First-principles data

According to r2SCAN, Na2Pd3 [No. 71] has a calculated VBM–CBM gap of 0.00 eV.
According to LDA, NiAs-type ScTe [P63/mmc] (+1% uniaxial strain along [1-100]) has a calculated VBM–CBM gap of 0.00 eV.
According to r²SCAN0, ScSbO4 [No. 65] (-2% biaxial strain in the (010) plane) has a calculated VBM–CBM gap of 5.00 eV.
At the HSE06 level, InBNAs [No. 160] shows a calculated VBM–CBM gap of 0.00 eV.
According to PBEsol, Y3Sc2GaN6 [No. 156] has a calculated VBM–CBM gap of 0.24 eV.
At the HSE06 level, Pb4GeSn3 [No. 8] shows a calculated VBM–CBM gap of 0.00 eV.
At the AM05 level, Mn2ReFeB4 [No. 6] shows a calculated VBM–CBM gap of 0.00 eV.
Experiment gives CaTe (Fm-3m) at ambient pressure an optical gap of 4.1 eV. According to PBEsol, CaTe [No. 194] (at 1.5 GPa, started as NiAs type) has a calculated VBM–CBM gap of 1.38 eV.
At the WC level, Hg3Sb2BrCl [No. 1] (remark: doubtful: the gap is so narrow that the bands may be crossed or inverted) shows a calculated VBM–CBM gap of 0.12 eV.
At the HSE06 level, BaRhGa [P4/nmm] (on the lattice of SrRhGa) shows a calculated VBM–CBM gap of 0.00 eV.
According to revM06, TlInSeBr6 [I-4] (remark: doubtful: the step to a band edge, which was taken from another method's bands, may not hold here) has a calculated VBM–CBM gap of 3.78 eV.
According to HISS, PbGe2Si2 [R3m] (remark: doubtful) has a calculated VBM–CBM gap of 0.25 eV.
According to r²SCAN+SOC, Tl2MgGeS4 [I-42m] has a calculated VBM–CBM gap of 0.93 eV.
At the LDA level, Ti2ZrVGe2 [No. 115] (-0.5% biaxial strain in the (001) plane) shows a calculated VBM–CBM gap of 0.00 eV.
In the lab, unstrained ZrSe2 (P-3m1) shows a band gap of 1.18 eV. At the rVV10 level, ZrSe2 [No. 166] (on the lattice of ZrS2) shows a calculated VBM–CBM gap of 0.00 eV.
At the HSE06+D3(BJ) level, K2ThBr6 [No. 162] (+1% uniaxial strain along [11-20]) (remark: doubtful: the k-points may have missed a band edge, or a crossing of bands) shows a calculated VBM–CBM gap of 5.57 eV.
At the rSCAN level, Hf2VRu [No. 123] (remark: not the ground state) shows a calculated VBM–CBM gap of 0.00 eV.
According to OFR2, Mg4VSbAs6 [No. 8] (on the lattice of Mg4VPAs6) has a calculated VBM–CBM gap of 0.00 eV.
In experiments on WMoS2Se2 (alloy, P63/mmc), the optical gap is 1.74 eV (nanostructure, UV-Vis absorbance). At the BEEF-vdW level, WMoS2Se2 [No. 187] shows a calculated VBM–CBM gap of 0.98 eV.
According to HSE06, CoNiCuSn [No. 47] has a calculated VBM–CBM gap of 0.00 eV.
According to PBEsol, Ca2CdZnO4 [I-42m] has a calculated VBM–CBM gap of 1.41 eV.
At the PBEsol level, KGaSe2 [No. 15] (+2.4% biaxial strain in the (001) plane, other dimensions held) shows a calculated VBM–CBM gap of 2.34 eV.
As measured, WSe2 (P63/mmc) has a band gap of 1.2 eV (n-type). According to GFN1-xTB (tight binding), 2H-WSe2 has a calculated VBM–CBM gap of 1.35 eV.
According to DD-r²SCANH, Li2SrSe2 [No. 164] has a calculated VBM–CBM gap of 4.53 eV.
According to r2SCAN, BeZn3Te4 [No. 115] (+1.2% biaxial strain in the (100) plane) has a calculated VBM–CBM gap of 2.03 eV.
As measured, ScAu (CsCl type, Pm-3m) has a band gap of 0 eV (a metal, no gap). According to HSE06, ScAu [No. 129] has a calculated VBM–CBM gap of 0.00 eV.
According to HSE06, Li2HgSiSe2Te2 [No. 42] (+3.6% shear strain between [010] and [100]) has a calculated VBM–CBM gap of 1.36 eV.
At the OFR2 level, Ag2CdI4 [No. 121] (+1.2% biaxial strain in the (100) plane) shows a calculated VBM–CBM gap of 1.86 eV.
At the MS-PBEl level, Mg2TeSe [No. 123] (3 + 3 superlattice) shows a calculated VBM–CBM gap of 1.15 eV.
At the PBEsol level, SrSnF6 [No. 149] (+3.6% shear strain between [11-20] and [1-100]) shows a calculated VBM–CBM gap of 5.59 eV.
According to LDA, Sr3NF3 [No. 221] has a calculated VBM–CBM gap of 0.93 eV.
At the RS-DDH level, Rb2Pt3Se4 [Fmmm] shows a calculated VBM–CBM gap of 2.18 eV.